First-principles data

With PBEsol, we obtain for In2GaAs2P5 (space group R3m) a density of states N(E) averaged over approximately E_F ± 0.2 eV of 0.114 states/eV per atom.
With WC, we obtain for an atomically thin sheet of iron selenide (remark: doubtful) a density of states N(E) averaged over approximately E_F ± 0.2 eV of 0.679 states/eV per atom.
With PBE, we obtain for fluorite-type nickel disilicide (+1.8% shear strain between [001] and [110]) a density of states N(E) averaged over approximately E_F ± 0.2 eV of 0.305 states/eV per atom, a mean magnitude of the group velocity on the Fermi surface of 6.704 10⁵ m/s, a total energy per atom referenced to zero strain of 0.812 meV/atom and a shear stress of 1.186 GPa.
Calculations on Na3Ag2 intermetallic (space group P4/mmm) with PBE yield a density of states N(E) averaged over approximately E_F ± 0.2 eV of 0.286 states/eV per atom.
With PBE, we obtain for ScNbMo2Fe2 intermetallic (space group Imm2) a density of states N(E) averaged over approximately E_F ± 0.2 eV of 1.059 states/eV per atom.
Calculations on NaCl-type neodymium monosulfide with PBEsol+U yield a density of states N(E) averaged over approximately E_F ± 0.2 eV of 0.513 states/eV per atom, a mean magnitude of the group velocity on the Fermi surface of 7.079 10⁵ m/s, a spin polarization P close to the Fermi level of 24.68 % and a largest on-site spin moment of 2.943 Bohr magnetons.
Calculations on InGaSb2 (space group Pmmn) (at 8 GPa) with PBE yield a density of states N(E) averaged over approximately E_F ± 0.2 eV of 0.407 states/eV per atom.
Calculations on HfNb3Si4 (hafnium niobium silicide) (space group Pmmm) (at 4 GPa) with PBEsol yield a density of states N(E) averaged over approximately E_F ± 0.2 eV of 0.478 states/eV per atom.
With PBE, we obtain for Pd5InAs (space group P4/mmm) (+2% biaxial strain in the (001) plane) a density of states N(E) averaged over approximately E_F ± 0.2 eV of 0.211 states/eV per atom, a total energy per atom referenced to zero strain of 8.421 meV/atom and an average in-plane stress (σ_xx + σ_yy)/2 (tensile > 0) of 3.874 GPa.
With PBEsol, we obtain for VNbAl6 (space group C2/m) (at 8 GPa) (remark: doubtful) a density of states N(E) averaged over approximately E_F ± 0.2 eV of 0.156 states/eV per atom.
Calculations on TaZrTi2N4 (tantalum zirconium titanium nitride) (space group C2/m) with AM05 yield a density of states N(E) averaged over approximately E_F ± 0.2 eV of 0.411 states/eV per atom.
With revPBE, we obtain for TiTaSiGe (space group Cm) (+1.8% shear strain between [001] and [010]) a density of states N(E) averaged over approximately E_F ± 0.2 eV of 0.498 states/eV per atom, a mean magnitude of the group velocity on the Fermi surface of 4.373 10⁵ m/s, a total energy per atom referenced to zero strain of 0.928 meV/atom and a shear stress of 0.957 GPa.
Calculations on A15 V3Ge (+1% uniaxial strain along [111]) with AM05 yield a density of states N(E) averaged over approximately E_F ± 0.2 eV of 1.540 states/eV per atom.
Calculations on lanthanum vanadite (space group R-3c) (on the lattice of LaNiO3) with PBEsol yield a density of states N(E) averaged over approximately E_F ± 0.2 eV of 0.602 states/eV per atom, a spin polarization P close to the Fermi level of 53.38 % and a largest on-site spin moment of 1.235 Bohr magnetons. Measurements on unstrained LaVO3 (distorted perovskite, Pnma) find an ordered moment of 1.3 μB (for V, neutron scattering).
With PBE, we obtain for ZrGa8 intermetallic (space group I4/mmm) a density of states N(E) averaged over approximately E_F ± 0.2 eV of 0.565 states/eV per atom.
Calculations on TaWMo intermetallic (space group I4mm) with PBE yield a density of states N(E) averaged over approximately E_F ± 0.2 eV of 0.373 states/eV per atom and a mean magnitude of the group velocity on the Fermi surface of 8.325 10⁵ m/s.
Calculations on NbSeTe (space group P-6m2) with LDA yield a density of states N(E) averaged over approximately E_F ± 0.2 eV of 1.075 states/eV per atom.
With r2SCAN, we obtain for NiZn3 (space group Pm-3m) (on the lattice of NiPt3) a density of states N(E) averaged over approximately E_F ± 0.2 eV of 0.378 states/eV per atom, a mean magnitude of the group velocity on the Fermi surface of 9.040 10⁵ m/s and a largest on-site spin moment of 0.000 Bohr magnetons.
With LDA, we obtain for AuCuSn2 intermetallic (space group Pmma) a density of states N(E) averaged over approximately E_F ± 0.2 eV of 0.337 states/eV per atom.
With r2SCAN+rVV10, we obtain for WTaSe3Te (space group P3m1) a density of states N(E) averaged over approximately E_F ± 0.2 eV of 0.489 states/eV per atom.
Calculations on IrPdGe (iridium palladium germanide) (space group P63/mmc) (on the lattice of IrNiGe) with PBEsol yield a density of states N(E) averaged over approximately E_F ± 0.2 eV of 0.459 states/eV per atom.
Calculations on NbMnSi (niobium manganese silicide) (space group P-62m) (+1.5% biaxial strain in the (0001) plane) with PBEsol yield a density of states N(E) averaged over approximately E_F ± 0.2 eV of 0.758 states/eV per atom, a spin polarization P close to the Fermi level of 52.07 %, a largest on-site spin moment of 0.649 Bohr magnetons, a total energy per atom referenced to zero strain of 5.047 meV/atom and an average in-plane stress (σ_xx + σ_yy)/2 (tensile > 0) of 3.954 GPa.
With PBE, we obtain for PdPtSbNa (space group P3m1) (on the lattice of PdPtSbBi) a density of states N(E) averaged over approximately E_F ± 0.2 eV of 0.557 states/eV per atom and a mean magnitude of the group velocity on the Fermi surface of 4.774 10⁵ m/s.
With PBEsol, we obtain for W2CuPt intermetallic (space group Pmm2) a density of states N(E) averaged over approximately E_F ± 0.2 eV of 0.524 states/eV per atom and a mean magnitude of the group velocity on the Fermi surface of 3.969 10⁵ m/s.
Calculations on TiTaAl2 (space group Pmmm) with PBE yield a density of states N(E) averaged over approximately E_F ± 0.2 eV of 0.637 states/eV per atom and a mean magnitude of the group velocity on the Fermi surface of 4.092 10⁵ m/s.
With PBE, we obtain for CdSn4SeTe4 (space group I4mm) a density of states N(E) averaged over approximately E_F ± 0.2 eV of 0.114 states/eV per atom.
With PBEsol, we obtain for VNb2N3 (vanadium niobium nitride) (space group P-6m2) a density of states N(E) averaged over approximately E_F ± 0.2 eV of 0.152 states/eV per atom.
Calculations on Ru7Co (space group P4/mmm) (-0.8% uniaxial strain along [001]) with PBE yield a density of states N(E) averaged over approximately E_F ± 0.2 eV of 1.121 states/eV per atom.
With PBE, we obtain for BaCuTiO4 (barium copper titanium oxide) (space group I4mm) (at 8 GPa) (remark: doubtful) a density of states N(E) averaged over approximately E_F ± 0.2 eV of 0.094 states/eV per atom.
With PBE, we obtain for VCrN2 (space group Pmm2) a density of states N(E) averaged over approximately E_F ± 0.2 eV of 0.521 states/eV per atom and a mean magnitude of the group velocity on the Fermi surface of 2.417 10⁵ m/s.
Calculations on Rb2AgMnF6 (rubidium silver manganese fluoride) (space group Fm-3m) (+1.6% uniaxial strain along [111]) with PBEsol yield a density of states N(E) averaged over approximately E_F ± 0.2 eV of 0.216 states/eV per atom, a spin polarization P close to the Fermi level of 100 %, a largest on-site spin moment of 3.333 Bohr magnetons, a total energy per atom referenced to zero strain of 0.494 meV/atom and a uniaxial stress (tension positive) of 0.646 GPa.
With r2SCAN, we obtain for Mg2AgCd intermetallic (space group Fm-3m) (at 8 GPa) a density of states N(E) averaged over approximately E_F ± 0.2 eV of 0.233 states/eV per atom and a mean magnitude of the group velocity on the Fermi surface of 13.80 10⁵ m/s.